| Crystal | Symmetry | System | Functional | Result | measured |
|---|---|---|---|---|---|
| Mn5Co6Ge | Immm | - | phonons alone in PBEsol, with the spins held in order, at 300 K | resistivity due to electron-phonon scattering at 300 K 31.13 μΩ·cm | - |
| WMo2Tc3Al | P4_2/mmc | - | DFT-r2SCAN | bulk modulus B_0 273 GPa | - |
| TbTa4Fe10Al5 | I4/mmm | - | DFT-r2SCAN | crystal density 9.42 g/cm^3; formation energy ΔE_cp relative to the most competing phases 117 meV per atom; density of states at the Fermi level 0.46 per eV per atom | - |
| Mg2ZnO3 | Immm | temperature: 300 | Boltzmann equation in PET-MAD, on a structure that the potential relaxed and DFT didn't | relative coherence contribution to the lattice thermal conductivity at 300 K (BTE, machine-learned potential) 4.22 %; proportion of heat-carrying phonon scattering due to 4-phonon interactions at 300 K (Peierls-Boltzmann equation, machine-learning force field) 8.1 %; cutoff MFP giving half of the total lattice thermal conductivity at 300 K by the BTE with a machine-learned force field 62.4 nm; κ_L along a at 300 K (MLIP, BTE) 15.80 W m⁻¹ K⁻¹; lattice thermal conductivity along the b axis at 300 K from the Boltzmann transport equation with a machine-learning potential 13.81 W m⁻¹ K⁻¹; MLIP-based BTE lattice thermal conductivity along c at 300 K 14.35 W m⁻¹ K⁻¹ | - |
| perovskite LaWN3 | - | - | DFT-HSE06 | computed smallest direct band-gap energy E_g,dir 2.27 eV | smallest direct gap 2.2 eV (powder) |
| ClO3F | R3m | - | DFT-HSE06 | computed smallest direct band-gap energy E_g,dir 6.94 eV | - |
| Cs2SrCdBiAs | Pmc2_1 | - | PBE0 | net magnetization 0.00 μB/atom | - |
| Y2Zr3O9 | P-1 | - | DFT-r2SCAN | low-frequency dielectric constant 26.2 | - |